Simulation summary

MnSi2 in I4/mcm by GGA-PBE (remark: without LO-TO splitting) → top optical phonon 410 cm-1
ScCu<sub>2</sub>InO<sub>4</sub> in P-3m1, (0001) in-plane biaxial strain of -1% by MACE-MPA-0 (machine-learned potential) (remark: without LO-TO splitting) → top optical phonon 682 cm-1
ordered W<sub>0.5</sub>Mo<sub>0.5</sub>N in Pmm2, (001) in-plane biaxial strain of +1% by PET-OMAD-S (machine-learned potential) (remark: without LO-TO splitting) → top optical phonon 550 cm-1
Pb<sub>4</sub>C<sub>3</sub>Ge in Amm2 by MACE-MPA-0 (machine-learned potential) (remark: without LO-TO splitting) → top optical phonon 406 cm-1
ordered Cs<sub>0.5</sub>Rb<sub>0.5</sub>Cl<sub>0.75</sub>Br<sub>0.25</sub> in P4mm by GGA-PBE (remark: without LO-TO splitting) → top optical phonon 129 cm-1
PbHfO<sub>2</sub>S in P4/mmm, at 3 gigapascals by GGA-PBEsol (remark: without LO-TO splitting) → top optical phonon 482 cm-1
ordered Sn<sub>0.5</sub>Ge<sub>0.5</sub> in P6<sub>3</sub>mc, uniaxial strain ∥ [0001]: +2.4%, transverse dimensions constant by GGA-PBEsol (remark: without LO-TO splitting) → top optical phonon 228 cm-1
NiAg in Cmmm by MACE-MPA-0 (machine-learned potential) (remark: without LO-TO splitting) → top optical phonon 209 cm-1
ZrSSe, sheet by LDA (remark: without LO-TO splitting) → top optical phonon 326 cm-1
wurtzite SiGe in P63mc by rSCAN (remark: without LO-TO splitting) → top optical phonon 416 cm-1; vs expt.: Si0.5Ge0.5 (diamond-type random alloy, Fd-3m): highest zone-centre phonon = 490 cm⁻¹ (film, 300 K, Raman scattering)
spinel zirconium(IV) nitride by GGA-PBEsol (remark: without LO-TO splitting) → top optical phonon 776 cm-1
BiNiO3 in R3c by GGA-PBEsol (remark: without LO-TO splitting) → top optical phonon 543 cm-1
ordered Cd<sub>0.5</sub>Zn<sub>0.5</sub>Se<sub>0.25</sub>S<sub>0.25</sub>Te<sub>0.5</sub> in P3m1 by PET-OMat-S (machine-learned potential) (remark: without LO-TO splitting) → top optical phonon 285 cm-1
BiAlO<sub>3</sub> in P3m1 by SevenNet-0+D3(BJ) (machine-learned potential) (remark: without LO-TO splitting) → top optical phonon 730 cm-1
rutile TiO2 in P42/mnm by AM05 (remark: without LO-TO splitting) → top optical phonon 789 cm-1; vs expt.: highest zone-centre phonon = 826 cm⁻¹ (rutile, B2g, highest Raman-active mode)
HfTaO<sub>4</sub> in P4/mmm by SevenNet-0 (machine-learned potential) (remark: without LO-TO splitting) → top optical phonon 573 cm-1